DFT results

AM05 gives hexagonal H1 Rb1 (P6₃/mmc) a static dielectric constant κ of 8.
LDA (VWN) gives cubic Ga2 N1 Sc6 (Fm-3m) an electronic density of states near the Fermi level (within about 0.2 eV) of 0.845 states/eV per atom.
PBEsol predicts that SrTlAlTeSe3 (Aem2) has a min. optical phonon freq. at Γ (imag. as negative) of 34.19 cm⁻¹.
HSE06 predicts that orthorhombic Ag1 Ba1 S2 Sc1 Se1 (Cmcm) has a calculated minimum direct band gap of 2.096 eV.
PBEsol predicts that orthorhombic Al3 As1 B1 P3 (Pmm2) has a bulk elastic modulus of 94 GPa.
PBEsol gives face-centered tetragonal In (uniaxially strained by +2% along [001], zero transverse strain) (remark: doubtful: the k-mesh, or the interpolation on it, may be too coarse) a strain-induced change in total energy of 1.686 meV per atom and an applied uniaxial stress (σ > 0 for tension) of 0.910 GPa.
non-SCC DFTB (tight binding) gives zinc blende BN (uniaxially strained by +2.4% along [001]) (remark: without LO-TO splitting) a highest optical phonon frequency at Γ of 849 cm⁻¹. Experimentally, unstrained BN (zinc blende (cubic), F-43m) has a highest zone-centre phonon of 1056 cm⁻¹ (Raman scattering).
PET-OMAD-S (machine-learned potential) gives tetragonal Bi1 Br2 Ca1 Cl1 Pb2 (P4/mmm) a formation energy per atom of -0.9 eV/atom.